Task: estimate the PET-OMat-S (machine-learned potential) result for NiRh$_{7}$Pd$_{2}$ (space group C2, no. 5) (+1.6% biaxial strain in the (001) plane).
Answer: volume per atom 14.3 A^3/atom

Experimentally, unstrained Li3GaN2 (Ia-3) has a volume of 9.20 Å³/atom (diffraction).
Task: estimate the r2SCAN result for Li$_{3}$GaN$_{2}$ (space group Ia$\bar{3}$, no. 206) (-2% biaxial strain in the (110) plane).
Answer: volume per atom 8.8 A^3/atom

Task: estimate the r2SCAN result for Y$_{6}$As$_{5}$S (space group C2/m, no. 12) (+3% biaxial strain in the (001) plane, other dimensions held).
Answer: average nearest-neighbor distance 2.938 Å, shortest center-to-vertex distance in the Y coordination polyhedron 2.927 Å and maximum distance from Y to its first-shell neighbors 2.967 Å

Q: What does RPA@r²SCAN give for ZrTiMoPd (space group P4mm, no. 99)?
A: The formation energy per atom is -0.38 eV/atom.

Task: estimate the r²SCAN-L result for Cd$_{2}$ZnS$_{3}$ (space group I4/mmm, no. 139) (remark: doubtful: it includes the strain energy of another functional's geometry).
Answer: formation energy per atom -0.66 eV/atom

Q: What does HSEsol give for LiSr$_{2}$AuO$_{4}$ (space group P4/mmm, no. 123) (+2% biaxial strain in the (001) plane)?
A: The calculated VBM–CBM gap is 2.88 eV.

Task: estimate the PET-MAD-S 1.6 (machine-learned potential) result for In4N3P (space group Cm) (+0.8% biaxial strain in the (001) plane).
Answer: strain energy E$_{s}$ 1.290 meV per atom and half-trace of the in-plane stress tensor (compression negative) 1.424 GPa

Task: estimate the WC result for RuNi$_{2}$Pt$_{2}$Pd (space group P4/mmm, no. 123) (+1% biaxial strain in the (001) plane).
Answer: calculated VBM–CBM gap 0.00 eV

Task: estimate the PBEsol result for Rb$_{4}$CdAs$_{2}$ (space group R$\bar{3}$m, no. 166) (remark: without LO-TO splitting).
Answer: maximum zone-center phonon frequency (no LO-TO splitting) 254 cm⁻¹

Task: estimate the SevenNet-0 (machine-learned potential) result for ScCuO$_{3}$ (space group R$\bar{3}$c, no. 167).
Answer: minimum optical phonon frequency ω$_{min}$ at the Γ point (imaginary modes negative) -239.4 cm⁻¹

Task: estimate the PET-MAD-S 1.6+D3(BJ) (machine-learned potential) result for LuGaCl6 (space group C2).
Answer: volume per atom 25.4 A^3/atom

Q: What does LDA (VWN) give for B3 BeS (+2% biaxial strain in the (001) plane)?
A: The m$_{e}$* is 0.37 m_0.